Ti9Mo3Al4 (Pm-3m) was studied in r2SCAN meta-GGA, where its G-modulus equals 58.9 GPa and its E-modulus equals 156 GPa. Mn6Ru2C (I4/mmm, No. 139) was studied in r2SCAN meta-GGA, where its G-modulus equals 89 GPa and its E-modulus equals 220 GPa. Ba5AuSb3(30-34) (P63/mcm, No. 193) was studied in r2SCAN meta-GGA, where its surface energy γ equals 0.5 J/m2. Within r2SCAN meta-GGA, Sc4Mg3Ag3 (P4/nmm) (remark: the magnetic order is undecided) is found to have a net magnetization of 0.0 μB per atom. Within r2SCAN meta-GGA, cubic boron phosphide(211) (remark: may be polar) is found to have a surface energy γ of 2.5 J/m2. NbWMn6 (P3m1, No. 156) was studied in r2SCAN meta-GGA, where its net magnetization equals 0.0 μB per atom. InGa2AlO6 (P-1) was studied in r2SCAN meta-GGA, where its net magnetization equals 0.0 μB per atom. In the lab, GeS2 (I-42d) shows a volume of 22.88 Å³/atom (diffraction). Within r2SCAN meta-GGA, GeS2 (germanium disulfide) (Cmcm, No. 63) is found to have a mean atomic volume of 20 Å³ per atom. RaBaCuInS4 (P21/c, No. 14) (spin-restricted) was studied in r2SCAN meta-GGA, where its E_f equals -1.5 eV atom⁻¹. Within r2SCAN meta-GGA, Ca2La7Ni3N9 (C2/m) is found to have a density of 6.21 g cm⁻³, an energy relative to the most stable decomposition products of 21 meV atom⁻¹, a cohesive energy of the solid of 5.45 eV atom⁻¹ and a density of states at the Fermi energy of 0.31 per eV per atom. OsTe2 (osmium ditelluride) (Pa-3, No. 205) was studied in PBEsol, Reuss's bound at 300 K, where its Reuss lower bound on the bulk modulus at room temperature from GGA-PBEsol equals 142.7 GPa. Within r2SCAN+rVV10, NiSe4 (P21/c, No. 14) is found to have a largest atomic magnetic moment of 0.25 μ_B, a magnetic polarization J of 0.02 T and a spin polarization ratio at the Fermi energy (absolute value) of 20 %. Ca3Ag4Si3 (P4/mmm) was studied in r2SCAN meta-GGA, where its density equals 4.78 g cm⁻³, its energy relative to the most stable decomposition products equals 264 meV atom⁻¹, its cohesive energy of the solid equals 3.31 eV atom⁻¹ and its density of states at the Fermi energy equals 0.35 per eV per atom. BaSbO3 (Fm-3m, No. 225) was studied in r2SCANh, where its net magnetization equals 0.0 μB per atom. Within AFQMC on cohesion (against r2SCAN), keutschite (AgCu2AsS4) is found to have a change in cohesive energy on going from DFT to auxiliary-field QMC of 0.01 eV atom⁻¹. MgSn2VO6 (P-1) was studied in r2SCAN+U, where its mean atomic volume equals 13 Å³ per atom. Within r2SCAN meta-GGA, Cu4PdAl5O10 (C2/m, No. 12) is found to have an E_f of -2.3 eV atom⁻¹. Mn2Sc2S5 (P2/m) was studied in r2SCAN meta-GGA, where its mean atomic volume equals 20 Å³ per atom. Within PET-OMat, harmonic, on a structure that the potential relaxed and DFT didn't, BaY3InSi2 (Pm) is found to have a MLIP-predicted lowest ω_opt(Γ) (< 0 if imaginary) of 16 cm^-1, a highest Γ-point phonon frequency without LO-TO splitting (machine-learning potential) of 340 cm^-1, a lowest vibrational wavenumber among modes that double the unit cell (machine-learned force field, negative when imaginary) of 5 cm^-1, a frequency of the most unstable phonon mode with a machine-learned interatomic potential (negative, or 0 if all modes are stable) of 0 cm^-1, a MLIP maximum phonon frequency of 341 cm^-1 and a mean phonon frequency ⟨ω⟩ (MLIP) of 141 cm^-1. Within r2SCAN meta-GGA, WRuSi(111) (Pnma, No. 62) is found to have a surface energy γ of 2.5 J/m2. Within r2SCAN meta-GGA, HfMo3O6 (P2/m, No. 10) is found to have a density of 7.59 g cm⁻³, an energy relative to the most stable decomposition products of 104 meV atom⁻¹, a cohesive energy of the solid of 6.33 eV atom⁻¹ and a density of states at the Fermi energy of 0.11 per eV per atom. Within r2SCANh, SrHfTa2O6 (Pmmm) is found to have a mean atomic volume of 13 Å³ per atom. Cs2Mg2Be3F12 (P213, No. 198) was studied in r2SCAN meta-GGA, where its bulk modulus equals 52 GPa. In2AlAsSe3 (Cm, No. 8) was studied in r2SCAN+rVV10, where its G-modulus equals 21 GPa and its E-modulus equals 52 GPa. Within r2SCAN+U, BaNi2O3 (I41/amd, No. 141) is found to have a bulk modulus of 126 GPa. Hf3O5 (C2/m, No. 12) was studied in r2SCAN meta-GGA, where its density equals 9.60 g cm⁻³, its energy relative to the most stable decomposition products equals 268 meV atom⁻¹, its cohesive energy of the solid equals 7.46 eV atom⁻¹ and its density of states at the Fermi energy equals 0.18 per eV per atom. Within r2SCAN+rVV10, NbPdS3 (P21/m, No. 11) is found to have a density of 5.36 g cm⁻³, an energy relative to the most stable decomposition products of 173 meV atom⁻¹, a cohesive energy of the solid of 4.85 eV atom⁻¹ and a density of states at the Fermi energy of 0.62 per eV per atom. Within DFT (PBEsol), Nb2Mn3Be(10-11) (R-3m, No. 166) (spin-restricted) is found to have a surface energy γ of 3.2 J/m2. Mo3S7 (C2) was studied in r2SCAN+rVV10, where its density equals 4.36 g cm⁻³, its energy relative to the most stable decomposition products equals 11 meV atom⁻¹ and its cohesive energy of the solid equals 4.84 eV atom⁻¹. Within r2SCAN+U, Cs2BaFe12O20 (Fm-3) is found to have a mean atomic volume of 16 Å³ per atom. Within r2SCAN+rVV10, Bi2S5 (I4, No. 79) is found to have a calculated Eg (direct) of 1.54 eV. Mg3Co2 (P4132, No. 213) was studied in r2SCAN meta-GGA, where its calculated energy gap equals 0.0 eV.